cubic Ba3SrSc2Os2O12 (space group Pn-3m, No. 224) was studied in r2SCAN, where its shear modulus equals 98 GPa and its Young's modulus equals 246 GPa.
Within r2SCAN, a (10-1) slab of monoclinic NaGeRuO5 (space group C2/c, No. 15) is found to have a surface energy of 1.04 J/m2.
monoclinic Zr2IrSn (space group P21/c, No. 14) was studied in r2SCAN, where its net moment equals 0.00 μB/atom.
Within r2SCAN, the (001) surface of CsRb2Na2SiP3 (space group Cmce) is found to have an ionization energy of 1.48 eV.
Within r2SCAN, orthorhombic Cs2KOsO6 (space group Pmn21, No. 31) is found to have a density of 5.25 g/cm³, an energy above competing phases of 28 meV/atom and a cohesive energy of 4.16 eV/atom.
rhombohedral MgNiFeRuO6 (space group R3, No. 146) was studied in r2SCAN, where its gain of the lowest order found, collinear or not, over the try's own equals 2.6 meV per magnetic atom, its gain of a non-collinear order with the crystal held equals 1.7 meV per magnetic atom, its angle between the nearest spins that lie on no one line equals 79 °, its gain of a non-collinear order over the lowest collinear one equals 2.6 meV per magnetic atom, its gain of a non-coplanar order over the lowest flat or collinear one equals 0.6 meV per magnetic atom and its lead of the lowest order, collinear or not, over parallel spins equals 149 meV per magnetic atom.
orthorhombic Y12Fe2Ni2GaPb (space group Immm, No. 71) was studied in r2SCAN, where its net moment equals 0.00 μB/atom.
Within PBEsol, a (105) slab of tetragonal LaCr2Th2N6 (space group I4/mmm, No. 139) is found to have a work function of 4.04 eV.
Within r2SCAN+rVV10, In2Ge2S3 (space group P2221) is found to have a density of 4.48 g/cm³, an energy above competing phases of 197 meV/atom and a cohesive energy of 3.59 eV/atom.
Within vdW-DF3-opt2, cubic perovskite BaMoO3 (space group Pm-3m) is found to have an energy of formation of -2.65 eV/atom. As measured, it has a formation enthalpy of -2.546 eV/atom (cubic perovskite, powder, 298.15 K, oxygen bomb calorimetry).
Within r2SCAN, orthorhombic NbGe2 (space group Fddd, No. 70) is found to have a density of 8.08 g/cm³, a cohesive energy of 5.02 eV/atom and a states at Fermi level of 0.334 per eV per atom. As measured, NbGe2 (CrSi2 type, P6222) has a density of 8.295 g/cm³ (X-ray density).
Within r2SCAN+rVV10, tetragonal MnAuNbS4 (space group P4/nmm, No. 129) is found to have an energy of formation of -0.62 eV/atom.